- rhombohedral Co2CuAl2 (R-3m, #166): EAM (force field) (remark: without LO-TO splitting) top zone-centre optical mode 304 1/cm
- Al4P2AsSb (P-42m): MACE-MPA-0+D3(BJ) (machine-learned potential) (remark: without LO-TO splitting) top zone-centre optical mode 391 1/cm
- SrBrI, nanosheet: PBEsol (remark: without LO-TO splitting) top zone-centre optical mode 160 1/cm
- orthorhombic SiGe (Pmma, #51), uniaxial strain ε = +2.4% along [001]: PBE (remark: without LO-TO splitting) top zone-centre optical mode 459 1/cm [observed: Si0.5Ge0.5 (diamond-type random alloy, Fd-3m): highest zone-centre phonon = 490 cm⁻¹ (film, 300 K, Raman scattering)]
- trigonal W2MoO6 (P3m1, #156): rVV10 (remark: without LO-TO splitting) top zone-centre optical mode 697 1/cm
- tetragonal Ba3PbHf2O9 (P4/mmm, #123): MACE-MPA-0 (machine-learned potential) (remark: without LO-TO splitting) top zone-centre optical mode 707 1/cm
- tetragonal Bi2TiAlO6 (P4/mmm, #123): MACE-MPA-0 (machine-learned potential) (remark: without LO-TO splitting) top zone-centre optical mode 643 1/cm
- MgAg2 (Cmcm), at 4 GPa: PBEsol (remark: without LO-TO splitting) top zone-centre optical mode 283 1/cm